{"compound": "IrCo4Ni2", "space_group": "R3m", "system": "-1% biaxial strain in the (0001) plane", "method": "DFT-r2SCAN", "N(E) within ~0.2 eV of EF [states/eV per atom]": 0.911, "spin polarization ratio near the Fermi energy [%]": -57.49, "maximum site-projected spin moment [μB]": 1.940, "E_strain [meV atom⁻¹]": 4.048, "average in-plane stress (σxx + σyy)/2 (tensile > 0) [GPa]": -5.491}
{"compound": "Ag3GeF7", "space_group": "R3m", "method": "DFT-PBEsol", "calculated minimum direct band gap [eV]": 0.688}
{"compound": "2H-ScCuO2", "system": "+0.75% uniaxial strain parallel to [0001]", "method": "rigid-ion Morse (force field)", "atomic volume [Å^3/atom]": 12.8, "measured": "unstrained ScCuO2 (P63/mmc): volume 12.77 Å³/atom (50 K, diffraction)"}
{"compound": "In2GaAlN4", "space_group": "Imm2, orthorhombic", "system": "(001) plane strained biaxially by +2%", "method": "DFT-PBEsol", "effective mass of electrons [mₑ]": 0.12}
{"compound": "Ti3CoPt2Si3", "space_group": "P3m1, trigonal", "system": "(0001) plane strained biaxially by -1%", "method": "PET-OMAD-S (machine-learned potential)", "E_strain [meV atom⁻¹]": 1.541, "average in-plane stress (σxx + σyy)/2 (tensile > 0) [GPa]": -1.669}
{"compound": "wolframite nickel tungstate", "system": "moments aligned in the same direction", "method": "HSEsol", "calculated bandgap energy [eV]": 3.06, "measured": "NiWO4 (P2/c): optical gap 3.0 eV (from a Tauc plot that assumes an indirect gap, at room temperature, by optical absorption, on a platelet of compacted powder)"}
{"compound": "KMgBiI6", "space_group": "P312", "method": "MACE-MPA-0 (machine-learned potential)", "K0 [GPa]": 9}
{"compound": "tin selenide (SnSe)", "space_group": "I4/m, tetragonal", "system": "(001) plane strained biaxially by -1.6%", "method": "DFT-r2SCAN", "atomic volume [Å^3/atom]": 33.3, "measured": "unstrained SnSe (Fm-3m): volume 27.27 Å³/atom (diffraction)"}
{"compound": "Mg2CoSn", "space_group": "P6_3/mmc, hexagonal", "system": "(0001) plane strained biaxially by +1%", "method": "DFT-r2SCAN", "(0001) out-of-plane strain [%]": -0.658}
{"compound": "nickel orthosilicate spinel", "method": "TPSS", "maximum site-projected spin moment [μB]": 0.000, "measured": "Ni2SiO4 (Pnma): ordered moment 2.03 μB (for Ni, 2 K, neutron powder diffraction)"}
{"compound": "Pd5Al3", "space_group": "Cmmm, orthorhombic", "method": "PET-OMat-S (machine-learned potential)", "K0 [GPa]": 156}
{"compound": "Fe14AlSn", "space_group": "Cmmm, orthorhombic", "system": "(010) plane strained biaxially by -1%", "method": "DFT-PBEsol", "longest Al–neighbour distance in the first coordination sphere [Å]": 2.879, "(010) out-of-plane strain [%]": 0.635}
{"compound": "ScHfTaO6", "space_group": "P-31c", "method": "DFT-PBEsol", "atomic volume [Å^3/atom]": 12.0}
{"compound": "LuSbO4", "space_group": "I4_1/amd, tetragonal", "method": "SCAN", "ΔEf [eV/atom]": -2.43}
{"compound": "AuSbO2", "space_group": "R-3m, rhombohedral", "method": "MACE-MPA-0 (machine-learned potential)", "remark": "without LO-TO splitting", "ω_max(Γ) [1/cm]": 451}
{"compound": "MoPbO2", "space_group": "P3m1, trigonal", "method": "r2SCAN+rVV10", "atomic volume [Å^3/atom]": 14.3}
{"compound": "Pb3CdTe4", "space_group": "R-3m, rhombohedral", "system": "(0001) plane strained biaxially by +2.4%", "method": "DFT-PBEsol", "atomic volume [Å^3/atom]": 32.3}
{"compound": "carbon ditelluride (CTe2)", "space_group": "Pnma, orthorhombic", "method": "HSE06+D3", "remark": "doubtful: two programs disagree under rVV10", "a [Å]": 9.365}
{"compound": "Pd2CuGa", "space_group": "P4/mmm, tetragonal", "system": "(001) plane strained biaxially by +1.6%", "method": "HISS", "N(E) within ~0.2 eV of EF [states/eV per atom]": 0.161, "average Fermi velocity [10⁵ m/s]": 8.287, "E_strain [meV atom⁻¹]": 3.973, "average in-plane stress (σxx + σyy)/2 (tensile > 0) [GPa]": 2.329}
{"compound": "FeCo4Pt", "space_group": "P6/mmm, hexagonal", "method": "DFT-HSE06", "remark": "doubtful: the cells may be in different spin or electronic states, so their differences needn't come from the stated change", "N(E) within ~0.2 eV of EF [states/eV per atom]": 0.387, "spin polarization ratio near the Fermi energy [%]": -45.66}
{"compound": "V6PdPt", "space_group": "Pm-3, cubic", "method": "SevenNet-l3i5 (machine-learned potential)", "longitudinal sound velocity vl (polycrystalline) [km/s]": 5.318, "transverse sound velocity vt of the polycrystalline aggregate [km/s]": 2.240, "ΘD (elastic) [K]": 313.6}
{"compound": "SrZnS2O8", "space_group": "P-3, trigonal", "method": "DFT-r2SCAN", "hole effective mass (harmonic mean over directions) [mₑ]": 2.056}
{"compound": "AgIn", "space_group": "Pm-3m, cubic", "method": "PET-MAD-S 1.6 (machine-learned potential)", "ΔEf [eV/atom]": 0.06}
{"compound": "ZrV2Se4Te2", "space_group": "P3m1, trigonal", "system": "moments aligned ferromagnetically", "method": "mBEEF", "remark": "doubtful: it includes the strain energy of another functional's geometry", "ΔEf [eV/atom]": -0.76}